Calculated properties

When Hf2 O9 Sr3 Zr1 [P4/mmm, No. 123] (+3% equibiaxial strain in (001)) is calculated with HSE06@PBE, the calculated E$_{gap}$ is 5.1 eV. We ran PBEsol+D3 on Ga2PAs [P3m1] and found that its calculated E$_{gap}$ is 0.9 eV. Experiment gives Ga2PAs (alloy, F-43m) a band gap of 2.0 eV (300 K). When C1 Nb1 Ta1 [P3m1, No. 156] (P3m1-ordered, unlike-pair fraction 40%) is calculated with DFT-PBEsol, the calculated E$_{gap}$ is 0.0 eV. When C2 Hf1 Si1 [P6$_3$mc, No. 186] (under uniaxial strain of -1.5% in the [11-20] direction) is calculated with DFT (LDA), the calculated E$_{gap}$ is 0.9 eV. When Mg1 O8 Zn7 [Pm, No. 6] (under uniaxial strain of +0.8% in the [010] direction) is calculated with HSE06+D4, the calculated E$_{gap}$ is 2.7 eV. We ran HSE03 on germanium disulphide [P6$_2$22, No. 180] and found that its calculated E$_{gap}$ is 1.8 eV. In the lab, GeS2 (phase not stated) shows a band gap of 3.4 eV. We ran DFT-PBE on Al4 As1 P3 [Amm2, No. 38] and found that its calculated E$_{gap}$ is 1.4 eV. When Si2N2O [Cmc21] (+1% biaxial strain in the (001) plane, other dimensions held) is calculated with PBE+D3(BJ), the calculated E$_{gap}$ is 4.8 eV. We ran GFN1-xTB (tight binding) on Mo2 S3 Se5 Ti2 [P3m1, No. 156] (remark: doubtful: it relaxed to a cell whose proportions differ from the given one's by over 8%) and found that its calculated E$_{gap}$ is 0.0 eV. We ran WC on Cr2 N4 Ti1 Zr1 [P2/m, No. 10] and found that its calculated E$_{gap}$ is 0.0 eV. We ran WC on Cr1 La2 O6 [I-42m, No. 121] (-1% equibiaxial strain in (001)) and found that its calculated E$_{gap}$ is 2.4 eV. In the lab, unstrained Cr1 La2 O6 (C2/c) shows a band gap of 2.39 eV (powder, diffuse reflectance absorption edge). We ran hybrid DFT (HSE06) on a 2D slab of Hf2 S8 Sn1 Ti1 and found that its calculated E$_{gap}$ is 1.4 eV. We ran PBEsol+D3(BJ) on Cd1 Mg1 Te2 [P3m1, No. 156] (under 8 GPa pressure) and found that its calculated E$_{gap}$ is 1.7 eV. We ran hybrid DFT (HSE06) on LaScSi2O7 [C2] (on the lattice of LuScSi2O7) and found that its calculated E$_{gap}$ is 6.9 eV. We ran DFT-PBEsol on ZrPt2NiGe4 [Pm] (+2% uniaxial strain along [010], other dimensions held) and found that its calculated E$_{gap}$ is 0.0 eV. We ran DFT-PBEsol on Na6AsPO8 [P23] (at 5 GPa) and found that its calculated E$_{gap}$ is 3.7 eV. We ran RPBE on aluminum(III) oxide [R3m, No. 160] (under 7.5 GPa pressure) and found that its calculated E$_{gap}$ is 4.5 eV. In experiments on Al2O3 (phase not stated) at ambient pressure, the band gap is 9.0 eV (bulk). When BaSrTi2O6 [Pmm2] is calculated with BLYP, the calculated E$_{gap}$ is 1.8 eV. When Ba0.5Sr0.5TiO3 (alloy, Pm-3m) is measured, the optical gap is 3.2 eV (film, spin-coated at 8000 rpm on Si(100), annealed 850 C, reflectance Tauc plot). When wurtzite HgTe [P63mc] is calculated with WC, the calculated E$_{gap}$ is 0.0 eV. Experimentally, HgTe (phase not stated) has a band gap of 0.0 eV (zero-gap material). When Zn5S3SeTe [Imm2] is calculated with DFT (r2SCAN), the calculated E$_{gap}$ is 1.7 eV. We ran DFT-PBE on Ag1 Na1 Sc2 Te4 [P4/mmm, No. 123] and found that its calculated E$_{gap}$ is 0.0 eV. We ran DFT-PBEsol on lanthanum yttriate [P3m1, No. 156] (+2.25% biaxial strain parallel to (10-10), zero out-of-plane strain) and found that its calculated E$_{gap}$ is 3.9 eV. When SrI2 [Fm-3m] is calculated with DFT (r2SCAN), the calculated E$_{gap}$ is 3.6 eV. We ran HSE06@PBE on B1 C2 N1 [Pmm2, No. 25] and found that its calculated E$_{gap}$ is 2.8 eV. Experiment gives B1 C2 N1 (phase not stated) a band gap of 2.0 eV. When Li1 Zr1 [P4/nmm, No. 129] is calculated with DFT (r2SCAN), the calculated E$_{gap}$ is 0.0 eV. We ran HSE06@PBE on Al2 As3 In1 [C222, No. 21] (under uniaxial strain of +1.6% in the [010] direction) and found that its calculated E$_{gap}$ is 1.7 eV. When Sb3AlAs4 [Pmm2] is calculated with HSE06+D3(BJ), the calculated E$_{gap}$ is 0.0 eV. When GeSi2 [P-3m1] is calculated with GW (G₀W₀@PBEsol), the calculated E$_{gap}$ is 0.9 eV. We ran LDA (VWN) on SnTiTe4 [P-3m1] (at 6 GPa) and found that its calculated E$_{gap}$ is 0.0 eV. We ran DFT-PBE on Mo1 O6 W1 [Pmm2, No. 25] (+1% equibiaxial strain in (010)) and found that its calculated E$_{gap}$ is 0.2 eV. We ran HSE06@PBE on B3 Ba1 Li1 S6 [Cc, No. 9] (+2% equibiaxial strain in (001)) and found that its calculated E$_{gap}$ is 3.9 eV. When yttrium sesquioxide [P4$_2$/mcm, No. 132] (using the Bi$_2$O$_3$ cell parameters) is calculated with DFT (r2SCAN), the calculated E$_{gap}$ is 0.8 eV. Measurements on unstrained Y2O3 (Ia-3) find a band gap of 5.6 eV (approximate value).